- Cd3In2GaP3Se3 (Cm): GGA-PBEsol polycrystalline longitudinal sound velocity 4.260 km s⁻¹, polycrystalline shear wave velocity 2.201 km s⁻¹, Debye temperature derived from elastic moduli 249.0 K
- YIn2GaN4 (P3m1), on the lattice of ScIn2GaN4: TPSSh calculated bandgap 1.40 eV
- rhombohedral Ti3S3Se2Te (R3), at 1.5 GPa: r2SCAN+D3(BJ) calculated bandgap 0.00 eV
- tetragonal SrLiO2 (P4/mmm): r2SCAN+D3(BJ)-ATM near-Fermi-level density of states (DOS, window half-width ≈ 0.2 eV) 0.844 states/eV per atom, Fermi-surface average of vF 2.395 10⁵ m/s, direction-averaged ωp 3.682 eV, intraband plasma frequency ωp (E ∥ ab) 4.483 eV, direction-averaged ρλ 10.75 10⁻¹⁶ Ω m², in-plane ρλ product 7.366 10⁻¹⁶ Ω m²
- hexagonal CaCuAs (P63/mmc): r2SCAN+D3(BJ) (remark: doubtful: it includes the strain energy of another functional's geometry) formation energy -0.95 eV per atom
- LiNbO3-type zinc metatitanate (R3c): r2SCAN meta-GGA calculated Eg (direct) 3.336 eV; vs measured: ZnTiO3 (R-3): band gap 3.06 eV
- Ba2Sb (I4/mmm): HSE03 calculated bandgap 0.00 eV
- rhombohedral SbTlF6 (R-3): HSE06 hybrid DFT (remark: without LO-TO splitting) highest phonon wavenumber at q = 0 (without LO–TO splitting) 633 cm^-1
- hexagonal BaNiIn (P-6m2): r2SCAN meta-GGA formation energy -0.16 eV per atom
- orthorhombic FeO (iron(II) oxide) (Cmcm): GGA-PBEsol D_calc 5.539 g/cm^3, lattice parameter a 3.443 Å, cell length b 5.968 Å, lattice parameter c 4.192 Å; vs measured: FeO (Fm-3m): density 5.99 g/cm³
- 8H-zinc sulfide (P63mc): PET-OMat-S (machine-learned potential) (remark: without LO-TO splitting) highest phonon wavenumber at q = 0 (without LO–TO splitting) 328 cm^-1; vs measured: ZnS (F-43m): highest zone-centre phonon 276.9 cm⁻¹ (inelastic neutron scattering at room temperature)
- Cu2InScO4 (C2/m): PET-OMAD-S (machine-learned potential) volume 13.1 A^3/atom
- monoclinic Ba4SbAs3O14 (C2/m): DD-RSH-CAM calculated bandgap 3.43 eV
- orthorhombic CaMgY4O8 (Amm2): r2SCAN+D3(BJ) (remark: doubtful: the cell and its end members may not have kept one structure) CaY2O4–MgY2O4 mixing energy (Cmcm endmembers as reference) 3.386 meV atom⁻¹
- orthorhombic Hf2NbN3 (Immm): HSE06 hybrid DFT calculated bandgap 0.00 eV
- orthorhombic W2Ru3Ir3 (Amm2): r2SCAN meta-GGA near-Fermi-level density of states (DOS, window half-width ≈ 0.2 eV) 0.470 states/eV per atom